r2SCAN+SOC gives Hf2Sn (I4/mmm) (-1.5% biaxial strain in the (001) plane) a calculated energy gap of 0.00 eV.
PBEsol+DMFT predicts that the zirconium ruthenium cobalt germanide ZrRuCoGe (F-43m, cubic) has a largest local d moment surviving at long times in the paramagnet of 0.668 Bohr magnetons, a largest instantaneous d-shell magnetic moment of 1.499 Bohr magnetons and a quasiparticle mass enhancement 1/Z of 1.987.
EAM (force field) predicts that the Ti-Cu compound Ti3Cu4 (I4/mmm, tetragonal) ((001) biaxial strain, ε = -1.2%) (remark: doubtful: it relaxed to a cell whose proportions differ from the given one's by over 8%) has a V/N of 14.4 Å³/atom. In the lab, unstrained Ti3Cu4 (I4/mmm) shows a volume of 13.86 Å³/atom (diffraction).
TPSS gives WC-type WN (uniaxially strained by +4.5% along [0001], zero transverse strain) an electronic density of states near the Fermi level (within about 0.2 eV) of 0.565 states/eV per atom and an average Fermi velocity of 6.741 10⁵ m/s.
PBEsol predicts that RbAgSiCl6 (P312, trigonal) has a V/N of 28.7 Å³/atom.
HSE06 gives the titanium nickel silicide TiNiSi3 (Cmmm, orthorhombic) an electronic density of states near the Fermi level (within about 0.2 eV) of 0.194 states/eV per atom.
BEEF-vdW gives Lu2TaN3O (Immm, orthorhombic) a V/N of 13.6 Å³/atom.
PBEsol predicts that La5PSb4 (I4/mmm) (+3.6% biaxial strain in the (001) plane, other dimensions held) has an electronic density of states near the Fermi level (within about 0.2 eV) of 0.121 states/eV per atom, an energy relative to the unstrained structure of 36.91 meV per atom and a direction-averaged in-plane stress σip (positive for tension) of 4.648 GPa.
PET-OMat-S (machine-learned potential) predicts that the niobium tantalum vanadium carbide NbTaV2C4 (C2/m, monoclinic) has a ΔEf of -0.49 eV per atom.
PET-OMat-S (machine-learned potential) gives the Ti-Nb-Cu compound Ti2NbCu3 (Amm2, orthorhombic) a ΔEf of 0.08 eV per atom.
LDA gives the magnesium cadmium sulfide MgCdS2 (Cm, monoclinic) (remark: doubtful: it includes the strain energy of another functional's geometry) a relative energy E_rel (reference: Pmc21 ordering) of 0.493 meV per atom.
HSE06 predicts that the scandium silicide ScSi2 (P6/mmm, hexagonal) has a calculated energy gap of 0.00 eV.
r2SCAN predicts that CuGePSe (R3m) (-0.75% biaxial strain in the (10-10) plane) has a calculated energy gap of 0.00 eV.
WC predicts that the Ni-In compound Ni2In (Pnma, orthorhombic) has an electronic density of states near the Fermi level (within about 0.4 eV) of 0.788 states/eV per atom.
HSE06 gives SrYAuSe3 (Cmcm) a calculated energy gap of 2.04 eV.
SevenNet-l3i5 (machine-learned potential) predicts that the Ta-Ru-Co compound Ta2RuCo (P4/mmm, tetragonal) has a ΔEf of -0.26 eV per atom.
r2SCAN gives the gadolinium oxide Gd3O (P6322, hexagonal) a lowest optical-branch frequency at the BZ center (negative for an imaginary mode) of 71.15 cm^-1.
HSE06 predicts that CdZn5Se4Te2 (P31m, trigonal) ((0001) biaxial strain, ε = +1.6%) has a V/N of 26.5 Å³/atom.
LDA gives the Pd-Ag compound Pd4Ag5 (C2/m, monoclinic) ((001) biaxial strain, ε = -1.5%) an electronic density of states near the Fermi level (within about 0.2 eV) of 0.338 states/eV per atom.
LAK gives H4Hg2N2BrCl (Pmm2, orthorhombic) ((001) biaxial strain, ε∥ = +2.4%, ε⊥ = 0) a hole effective mass (harmonic mean over directions) of 0.954 m0.
rSCAN predicts that BaCuZn2 (R3m) has a ΔEf of -0.17 eV per atom.
LDA gives HfTiZr2Pt2Si6 (Cm, monoclinic) an electronic density of states near the Fermi level (within about 0.4 eV) of 0.533 states/eV per atom.
LDA gives the Pt-Ni-Cd compound Pt4NiCd (P4/mmm, tetragonal) an electronic density of states near the Fermi level (within about 0.2 eV) of 1.014 states/eV per atom and a maximum spin magnetic moment on a single atom of 0.668 Bohr magnetons.
r2SCAN predicts that LaPo (Fm-3m, cubic) (remark: doubtful) has a V/N of 36.7 Å³/atom.
SevenNet-l3i5 (machine-learned potential) predicts that the V-Mn-Pd compound VMnPd6 (P4/mmm, tetragonal) (under an applied pressure of 10 GPa) has a Hill shear modulus of 79.33 GPa, a polycrystalline Young's modulus (Hill) of 210.6 GPa, a second-order elastic constant C11 of 266.1 GPa, a second-order elastic constant C12 of 167.2 GPa, a second-order elastic constant C13 of 172.3 GPa and a second-order elastic constant C33 of 276.1 GPa.
r2SCAN gives the rhodium cobalt phosphide RhCo3P (Pm-3m, cubic) a ΔEf of 0.47 eV per atom.
rev-vdW-DF2 gives Hf2PtSe4Te2 (Cm) a calculated direct gap Eg,dir of 0.405 eV.
r2SCAN gives the Ta-Nb-Mo-W compound TaNb2Mo2W6 (Cm, monoclinic) ((100) biaxial strain, ε = -1%) a V/N of 16.1 Å³/atom.
PBEsol gives VAu4 (C2/m) (+2% biaxial strain in the (100) plane) a total magnetic moment per atom of 0.00 Bohr magnetons per atom. Measurements on unstrained VAu4 (Ni4Mo type, I4/m) find a saturation moment per atom of 0.184 μB.
HSE06 predicts that the Ca-Ag-Sn compound CaAg6Sn2 (P4/mmm, tetragonal) has an electronic density of states near the Fermi level (within about 0.2 eV) of 0.243 states/eV per atom.
SOGGA gives the Pd-Au-Sn compound Pd12AuSn3 (P4/mmm, tetragonal) (uniaxially strained by +2% along [001], zero transverse strain) an electronic density of states near the Fermi level (within about 0.4 eV) of 0.749 states/eV per atom, an energy relative to the unstrained structure of 4.307 meV per atom and a uniaxial stress (tension positive) of 4.520 GPa.
HSE06+D3(BJ) gives C48H20Cl4 (P-1) (at 2 GPa) (remark: doubtful: the cell isn't fully relaxed) a V/N of 9.2 Å³/atom. As measured, C48H20Cl4 (P-1) at ambient pressure has a volume of 10.75 Å³/atom (200 K, diffraction).